Crystal & Symmetry & Case & Method & Remark & Result & experiment \\
\hline
cubic Ir₇Co & Fm3̄m & - & LDA (VWN) & - & total magnetic moment per atom 0.00 μ_B/atom & - \\
rhombohedral TaTi₃V₆W₂ & R3̄m & R3̄m configuration, 12% heteroatomic pairs & HSE & doubtful: it includes the strain energy of another functional's geometry & formation energy per atom 0.00 eV per atom & - \\
monoclinic SrV₂MoO₈ & C2/m & -2.25% (010) biaxial strain & GGA-PBEsol & - & total magnetic moment per atom 0.13 μ_B/atom & - \\
La2PtSb2 & P63/mmc & - & r²SCAN & - & atomic volume 29.4 A^3/atom & - \\
cubic Be₆CdHgTe₈ & F4̄3m & - & r2SCAN-L & - & median optical transition energy E_med 4.939 eV & - \\
Al2Ga2S5Se & C2 & +1.5% biaxial strain in the (001) plane & HSE & - & theoretical direct band gap 2.222 eV; harmonic average of the effective mass of holes over crystal directions 0.644 mₑ; E_strain 5.258 meV atom⁻¹; average of the two in-plane principal stresses (tension taken as positive) 3.047 GPa & - \\
monoclinic germanium tetrachloride & C2/c & - & rev-vdW-DF2 & - & theoretical direct band gap 3.763 eV & - \\
cubic tin disulfide & Fd3̄m & P = 2 GPa & B1WC & - & theoretical direct band gap 2.252 eV & SnS2 (P-3m1) at ambient pressure: smallest direct gap = 2.88 eV (optical measurement) \\
cubic Mo₃Rh & Pm3̄n & - & r²SCAN & - & lowest q = 0 optical phonon frequency ν_opt (minus sign if imaginary) 99.60 cm-1 & - \\
rhombohedral tantalum diselenide & R3̄m & -1.6% (0001) biaxial strain & r2SCAN+D3(BJ) & - & atomic volume 21.9 A^3/atom & unstrained TaSe2 (P63/mmc): volume = 21.67 Å³/atom (diffraction) \\
tetragonal ordered Hf₀.₂Zr₀.₈Zn & P4/mmm & uniaxial strain ε = +1.6% along [100] & HSE & - & atomic volume 18.5 A^3/atom & - \\
LaZnGa & Imm2 & - & DFT-LDA & - & density of states N(E) averaged over approximately E_F ± 0.2 eV 0.590 states/eV per atom & - \\